Simulation summary

PBE run on SnSb2Te4, sheet, +1.5% biaxial strain in its plane finished: valence band maximum below the vacuum level = 5.07 eV
LDA run on rhombohedral GeO2 [R32] finished: volume per atom = 18.0 A^3/atom; vs expt.: GeO2 (P42/mnm): volume = 9.23 Å³/atom (diffraction)
PBEsol run on orthorhombic TaW2 [Fmmm] finished: volume per atom = 16.2 A^3/atom
PBE run on rhombohedral GeSb2SeTe3 [R3m], +0.8% (0001) biaxial strain (remark: doubtful) finished: density of electronic states g(E) within roughly 0.2 eV on either side of the Fermi level = 0.273 states/eV per atom
rev-vdW-DF2 run on tetragonal CuMnSb [I-4m2], +2% biaxial strain in (100), no Poisson relaxation finished: magnetic moment = 0.00 μB/atom
PET-OMat-S+D3(BJ) (machine-learned potential) run on ScHS2 [Cmc21], +1% biaxial strain in the (010) plane finished: strain energy = 1.215 meV per atom, mean in-plane stress σ∥ (positive = tensile) = 1.042 GPa
PBEsol run on monoclinic ordered CoPdGe0.5Si1.5 [Pm] finished: formation energy = -0.58 eV per atom
PBEsol run on α-CsPbBr3 finished: bulk modulus B0 = 22 GPa; vs expt.: CsPbBr3 (orthorhombic perovskite, Pnma): bulk modulus = 17.5 GPa (300 K, high-pressure synchrotron powder XRD)
LDA run on Os [P63/mmc], -1% uniaxial strain along [11-20] finished: density of electronic states g(E) within roughly 0.2 eV on either side of the Fermi level = 0.566 states/eV per atom, mean Fermi speed = 8.125 10⁵ m/s, strain energy = 3.216 meV per atom, uniaxial stress (tension positive) = -7.235 GPa
PBEsol run on YScO3 [R-3c], at 6 GPa finished: computed E_gap = 3.78 eV; vs expt.: YScO3 (phase not stated): band gap = 5.8 eV (film, co-sputtered on Ge)
PBEsol run on tetragonal In5AlP6 [P-4m2], at p = 1.5 GPa finished: minimum optical phonon frequency ω_min at the Γ point (imaginary modes negative) = 46.43 cm⁻¹
PET-OMat-S (machine-learned potential) run on corundum V2O3 [R-3c] (remark: doubtful: it relaxed to a cell whose proportions differ from the given one's by over 8%) finished: volume per atom = 10.7 A^3/atom; vs expt.: volume = 9.91 Å³/atom (diffraction)
r²SCAN run on hexagonal SrCuP [P6_3/mmc] (remark: doubtful) finished: density of electronic states g(E) within roughly 0.2 eV on either side of the Fermi level = 0.058 states/eV per atom
PBE run on hexagonal SnReS4 [P-6m2] finished: computed E_gap = 0.00 eV
PBE+D3(BJ) run on NbWO4 [P-6m2] finished: formation energy = -2.06 eV per atom
PBE run on Pd3Pb2S2 [R-3m], +2% uniaxial strain along [11-20], other dimensions held (remark: doubtful: so small a gap may close between the k-points) finished: computed E_gap = 0.03 eV
rVV10 run on β-Be finished: volume per atom = 7.7 A^3/atom; vs expt.: Be (P63/mmc): volume = 8.11 Å³/atom (diffraction)
r²SCAN+rVV10 run on tetragonal TaTiCN [P4/mmm] finished: density of electronic states g(E) within roughly 0.2 eV on either side of the Fermi level = 0.333 states/eV per atom, mean Fermi speed = 8.315 10⁵ m/s
PET-MAD-S 1.6 (machine-learned potential) run on rhombohedral ordered Ta0.4Nb0.6N [R-3m] finished: elastic constant C44 = 153.2 GPa, ν (Hill average) = 0.357, polycrystalline P-wave velocity = 5.644 km s⁻¹, polycrystalline transverse sound velocity = 2.660 km s⁻¹, Debye temperature (elastic) = 403.6 K
PBEsol run on β-Sn [I4_1/amd], +2% biaxial strain in (001), no Poisson relaxation finished: density of electronic states g(E) within roughly 0.2 eV on either side of the Fermi level = 0.495 states/eV per atom, mean Fermi speed = 12.54 10⁵ m/s, strain energy = 8.735 meV per atom, mean in-plane stress σ∥ (positive = tensile) = 2.438 GPa
PBEsol run on tetragonal ordered TiGa0.5Al0.5 [P4/mmm], +1.5% (001) biaxial strain finished: density of electronic states g(E) within roughly 0.2 eV on either side of the Fermi level = 0.816 states/eV per atom, strain energy = 3.948 meV per atom, mean in-plane stress σ∥ (positive = tensile) = 2.619 GPa
PBEsol run on Ta4VCN4 [Cm] (remark: doubtful: it includes the strain energy of another functional's geometry) finished: formation energy = -1.32 eV per atom
rev-vdW-DF2 run on rocksalt BaO [Fm-3m] finished: volume per atom = 21.1 A^3/atom
EAM (force field) run on ω-Ta [P6/mmm] finished: total energy with respect to the body-centered cubic phase = 147.8 meV per atom
PBE run on cubic Cs2CdPbBr6 [Fm-3m] finished: harmonic average of the effective mass of holes over crystal directions = 0.529 mₑ
HSE06 run on tetragonal PbTi2SnO6 [P4/mmm], at p = 6 GPa finished: computed E_gap = 2.22 eV
PBE run on cinnabar-type CdTe finished: theoretical density = 6.240 g/cm3, mean distance to the closest neighbouring atom = 2.883 Å, unit cell dimension a = 4.600 Å, c-axis lattice parameter = 10.46 Å, minimum pair distance r_min around Cd sites = 2.883 Å; vs expt.: CdTe (F-43m): density = 5.854 g/cm³ (given as specific gravity)
SevenNet-0 (machine-learned potential) run on tetragonal BaPbSn2O6 [I-42m], -3% (001) biaxial strain finished: volume per atom = 13.9 A^3/atom
PBEsol run on LiSrLaHf3O9 [P3m1] (remark: doubtful: it includes the strain energy of another functional's geometry) finished: formation energy = -3.42 eV per atom
optB86b-vdW run on zincblende Si0.5Ge0.5 [F-43m], -2% uniaxial strain parallel to [111] (remark: doubtful: the k-points may have missed a band edge, or a crossing of bands) finished: electron band mass = 0.28 mₑ
PBE run on trigonal EuSnN2 [P3m1] finished: mean Fermi speed = 0.856 10⁵ m/s, largest on-site spin moment = 6.341 μB
MACE-MPA-0 (machine-learned potential) run on rhombohedral LiPtF6 [R-3], -1% uniaxial strain parallel to [0001] finished: volume per atom = 13.7 A^3/atom